Simulation summary

SCAN0 run on CdGa4As4S in #160 finished: computed direct gap Eg,dir = 2.043 eV
HSE12s run on Cr3Si-type Nb3Si finished: atomic volume = 16 Å3/atom; vs experimental value: Nb3Si (Pm-3m): volume 18.79 Å³/atom (diffraction)
HSE06 run on hexagonal InFeO3 in P63/mmc, at 3 GPa (remark: not the ground state) finished: computed electronic band gap = 2.0 eV
LDA (VWN) run on CoPt7 in Fm-3m finished: largest atomic spin magnetic moment = 2.046 Bohr magnetons